Simulation summary

Ga7P4Sb3 (R3m) by r²SCAN => volume 23.8 Å³/atom
FeCo$_{2}$Al$_{4}$ (I4/mmm) by MACE-MPA-0 (machine-learned potential) => volume 13.0 Å³/atom
ordered W$_{0.5}$Mo$_{0.5}$Pt (Pmm2) by PBEsol => volume 15.0 Å³/atom
PdTeO$_{3}$ (P2$_{1}$/m), -0.5% (001) biaxial strain by rVV10 => volume 15.6 Å³/atom
Ta$_{2}$WVC$_{4}$ (Amm2) by PET-OMat-S (machine-learned potential) => volume 10.8 Å³/atom
Nb$_{3}$Cu$_{2}$Al (P4/mmm) by LDA => volume 14.7 Å³/atom
AlB$_{3}$N$_{4}$ (P-4m2), +1.2% (001) biaxial strain by PBEsol => volume 7.0 Å³/atom
V$_{2}$ZnPd$_{5}$ (I4/mmm) by PBEsol => volume 14.1 Å³/atom
ordered In$_{0.2}$Ga$_{0.8}$P$_{0.2}$As$_{0.8}$ (R3m) by PET-OMAD-S+D3(BJ) (machine-learned potential) => volume 22.5 Å³/atom
ordered In$_{0.5}$Ga$_{0.5}$Te (Pmn2$_{1}$) by PET-OMAD-S (machine-learned potential) => volume 27.4 Å³/atom
ordered Ta$_{0.5}$Nb$_{0.5}$N (P-62m) by rMS-RPBEl => volume 10.8 Å³/atom
PdIn$_{4}$Sb (C2/m) by PBEsol => volume 23.8 Å³/atom
GePb$_{2}$Te$_{3}$ (P-3m1) by r²SCAN0 => volume 31.5 Å³/atom
CdHg3S4 (P-43m) by TM => volume 25.8 Å³/atom
MnCu$_{2}$SiS$_{4}$ (Pmn2$_{1}$) by HSE06 => volume 18.9 Å³/atom
ordered Cd$_{0.5}$Hg$_{0.5}$Se$_{0.25}$Te$_{0.75}$ (P3m1) by PBEsol => volume 32.9 Å³/atom
fct FePt, at p = 12 GPa by MEAM (force field) => volume 12.7 Å³/atom; vs experiment: FePt (P4/mmm) at ambient pressure: volume = 13.70 Å³/atom (diffraction)
YScZnAg (P4mm) by r²SCAN => volume 21.1 Å³/atom
Ti4GaSnN2 (P-6m2) by MACE-MPA-0 (machine-learned potential) => volume 13.7 Å³/atom
Li$_{2}$PbGeCl$_{6}$ (R3) by r²SCAN+rVV10 => volume 23.6 Å³/atom
Ag3TaS3Se (R3m) by PBEsol => volume 26.9 Å³/atom
GeSiC2 (P-4m2), at 8 GPa by PBEsol => volume 10.7 Å³/atom
TbGeBi (Cmcm) by SevenNet-l3i5 (machine-learned potential) => volume 26.3 Å³/atom
A15 V$_{3}$Au, +0.8% (110) biaxial strain by r²SCAN+SOC => volume 14.2 Å³/atom; vs experiment: unstrained V3Au (Pm-3m): volume = 15.57 Å³/atom (diffraction)